cubic K₂NbO₆Ti in Fm-3m; PBEsol; density of states N(E) averaged over approximately E_F ± 0.2 eV: 0.464 states/eV per atom; G_H: 103.6 GPa; Young's modulus (Voigt–Reuss–Hill average): 258.8 GPa; stiffness matrix element C11: 361.2 GPa; stiffness matrix element C12: 77.12 GPa; stiffness matrix element C44: 83.70 GPa
tetragonal BiOS₂Sb in P4/nmm; HSE06+D3(BJ); minimum optical phonon frequency ω_min at the Γ point (imaginary modes negative): -174.0 cm^-1
tetragonal AlS₂Sn in I4/mcm; AM05; volume per atom: 23.3 Å³/atom
trigonal Cd₅MgS₂Te₄ in P3m1, 6 GPa; LDA (remark: doubtful: the gap is so narrow that the bands may be crossed or inverted); calculated direct gap E_g,dir: 0.047 eV
MgCd3SeTe3 in R3m; WC (remark: doubtful: it includes the strain energy of another functional's geometry); ΔH_f: -0.54 eV per atom
ZrTaNb in I4mm; HSE06; calculated band gap: 0.00 eV
hexagonal B₆Hf₂Zr in P6/mmm; PBEsol (remark: without LO-TO splitting); highest-frequency Γ mode without LO–TO splitting: 817 cm^-1
rhombohedral Co₂YZn in R3m; PBEsol; volume per atom: 16.3 Å³/atom
tetragonal Si₇Sn in I-42m; HSE06; calculated band gap: 1.02 eV
ScNb2Zn6 in P6/mmm; TM; density of states N(E) averaged over approximately E_F ± 0.2 eV: 0.631 states/eV per atom
HgMg3Te2Se2 in Cmm2; WC; CBM effective mass: 0.12 mₑ
GaAlNAs in Cc; PBEsol; bulk modulus K: 116 GPa
hexagonal N₂NbY in P6₃/mmc, biaxially strained by +3% in the (0001) plane; mBEEF; strain energy per atom: 32.83 meV/atom; mean in-plane normal stress in the tension-positive convention: 14.37 GPa
trigonal GeMgN₂ in P3m1; PBEsol; volume per atom: 12.0 Å³/atom
orthorhombic In₂La₂O₂SSe₃ in Pmc2₁; r2SCAN; ΔH_f: -1.95 eV per atom
triclinic SSb₄Se₃Te₄ in P1; PET-OMAD-S+D3(BJ) (machine-learned potential); ΔH_f: -0.15 eV per atom
tetragonal InO₄P in I-4; SevenNet-0+D3(BJ) (machine-learned potential); minimum optical phonon frequency ω_min at the Γ point (imaginary modes negative): 107.8 cm^-1
chalcopyrite CuTe₂Tl; PET-MAD-S 1.6 (machine-learned potential); bulk modulus K: 45 GPa
Hf2ZrAg in P4/mmm; PET-MAD-S 1.6 (machine-learned potential); minimum optical phonon frequency ω_min at the Γ point (imaginary modes negative): 89.56 cm^-1
hexagonal AgGaSc in P-6m2, uniaxial strain ∥ [1-100]: +0.75%; rSCAN; volume per atom: 18.5 Å³/atom
trigonal AuNiPb₂ in P-3m1, biaxially strained by -3.6% in the (10-10) plane; PET-MAD-S 1.6 (machine-learned potential); strain energy per atom: 20.90 meV/atom; mean in-plane normal stress in the tension-positive convention: -4.441 GPa
monoclinic B₃InN₄ in Pm; LDA (remark: doubtful: it includes the strain energy of another functional's geometry); ΔH_f: -0.97 eV per atom
orthorhombic Mg₂N₃P in Cmc2₁, biaxially strained by -2% in the (100) plane; DD-r²SCANH; calculated direct gap E_g,dir: 6.864 eV
monoclinic Cl₂H₂O₂PbSr in Cm; r2SCAN (remark: doubtful); CBM effective mass: 0.87 mₑ
AlN in F-43m, at 1.5 GPa; LDA; volume per atom: 10.2 Å³/atom; vs lab value: AlN (P63mc) at ambient pressure: volume = 10.43 Å³/atom (diffraction)
rhombohedral CsI₆LaRb₂ in R3; HSE06; volume per atom: 57.6 Å³/atom
wurtzite AsIn in P6₃mc; PBEsol+D3(BJ); calculated band gap: 0.00 eV; vs lab value: AsIn (wurtzite, P63mc): band gap = 0.44 eV (nanostructure, 300 K, polarized photocurrent spectroscopy)
triclinic AlInS₅Te in P1; TM; volume per atom: 24.9 Å³/atom
tetragonal GeHf₂ in I4/mcm, [110] axis strained by +1%, remaining dimensions unchanged; HSE06 (remark: without LO-TO splitting); highest-frequency Γ mode without LO–TO splitting: 249 cm^-1
Ca2CuNiIn4 in Amm2; PBEsol; volume per atom: 21.1 Å³/atom
Sr2OPo in P4/nmm; r²SCAN+D3(BJ) (remark: doubtful: it includes the strain energy of another functional's geometry); ΔH_f: -2.42 eV per atom
rhombohedral Al₂CaSb₂ in R-3m; PBEsol; ΔH_f: -0.39 eV per atom